Computed values

Ca3 O8 Ta2 [C2/m, No. 12] by AM05 -> mean electronic relative permittivity 3.576, long-wavelength refractive index (mean over directions) 1.891
AlBiO4 [Cmcm] by DFT-r2SCAN -> volume 12.0 Å³ per atom
β-molybdenum monoboride, (010) biaxial strain, ε∥ = +1%, ε⊥ = 0 by LAK -> density of states within about 0.2 eV of the Fermi level 0.433 states/eV per atom, mean Fermi velocity 5.907 10⁵ m/s, energy relative to the unstrained cell 4.360 meV/atom, mean in-plane stress, positive in tension 6.705 GPa
Al1 Pd2 Zr1 [Fm-3m, No. 225], cell parameters taken from ZrPd₂In by PET-OMat-S (machine-learned potential) (remark: without LO-TO splitting) -> highest zone-center phonon frequency 191 cm⁻¹
Ba1 Ga1 N1 [P4/nmm, No. 129] by DFT-r2SCAN -> formation energy -0.59 eV per atom
Mn2N [P63/mmc], at 4 GPa by LAK -> theoretical band gap 0.00 eV
Al1 Ru2 Sc3 [P4/mmm, No. 123] by WC -> theoretical band gap 0.00 eV
Au2 Ba1 Cu3 [P6/mmm, No. 191] by DFT-r2SCAN -> resistivity at 300 K 17.1 μΩ cm
Ni1 Ru1 W2 [Pmm2, No. 25], ε_[001] = +2%, uniaxial by revTPSS -> theoretical band gap 0.00 eV
NaLiAg2HfS4 [P-42m], -2% biaxial strain in the (001) plane by GW (G₀W₀@r²SCAN) -> theoretical smallest direct gap 3.811 eV
Ag3 Au1 Ta4 Zr4 [I4mm, No. 107] by DFT-r2SCAN -> theoretical band gap 0.00 eV
Al1 Cd2 [P-62m, No. 189] by DFT-HSE06 (remark: doubtful: differences from other cells or methods may come from unequal k-meshes, smearings or other settings) -> density of states within about 0.2 eV of the Fermi level 0.256 states/eV per atom
As4 Ba1 Mg2 Sr3 [Cm, No. 8] by DFT-PBEsol -> bulk modulus 41 GPa
wurtzite zinc telluride, ε_[11-20] = -0.75%, uniaxial by DFT-r2SCAN -> volume 28.5 Å³ per atom [lab value: unstrained ZnTe (P63mc): volume = 27.59 Å³/atom (diffraction)]
Cu2 Ni1 O4 Si1 [P2/m, No. 10], uniaxial strain ∥ [001]: +1.6%, transverse dimensions constant by AM05+U -> largest spin moment on one atom 1.742 μB, energy relative to the unstrained cell 3.329 meV/atom, uniaxial stress, positive in tension 7.327 GPa
CrAu5 [Pmmm] by AM05 (remark: doubtful: it includes the strain energy of another functional's geometry) -> formation energy 0.06 eV per atom